| Crystal | Space group | System | Method | Remark | Result | lab value |
|---|---|---|---|---|---|---|
| RuAlCo | Pmm2 | - | LDA (VWN) | not the ground state | magnetic moment 0.20 μ_B/atom | - |
| C$_8$H$_{32}$N$_4$O$_{16}$P$_4$ | #82 | pressurized to 4 GPa | DD-r2SCANH | - | calculated direct band gap 10.25 eV | - |
| MoTa$_2$SiC$_4$ | #156 | - | r2SCAN meta-GGA | - | average DOS within approximately ±0.2 eV of the Fermi level 0.510 states/eV per atom | - |
| Be$_2$Ge | #225 | - | DFT (PBEsol) | - | formation energy per atom 0.21 eV atom⁻¹ | - |
| RuAsS | P21 | - | TM | - | average electron effective mass 1.92 mₑ | - |
| Au$_2$Sr$_4$O | #11 | - | DFT (PBEsol) | - | V/N 30.6 A^3/atom | - |
| InCs$_3$F$_6$ | #139 | - | SevenNet-l3i5+D3(BJ) (machine-learned potential) | - | V/N 24.2 A^3/atom | - |
| Ca$_6$CTeCl$_6$ | #123 | - | PET-OMat-S (machine-learned potential) | without LO-TO splitting | top zone-centre optical mode 557 cm-1 | - |
| Y$_3$ScGeBiTe$_2$ | #6 | - | HSE03 | - | V/N 28.0 A^3/atom | - |
| Cu$_{11}$Ir | #189 | (11$\bar{2}$0) biaxial strain, ε = +3% | DFT-LDA | - | calculated band gap 0.00 eV | - |
| Rh5Ge | C2/m | +1.5% biaxial strain in the (001) plane | DFT (PBEsol) | - | calculated band gap 0.00 eV | - |
| NbBaO$_3$ | #194 | - | DFT (PBEsol) | - | V/N 13.9 A^3/atom | NbBaO3 (Pm-3m): volume = 13.18 Å³/atom (diffraction) |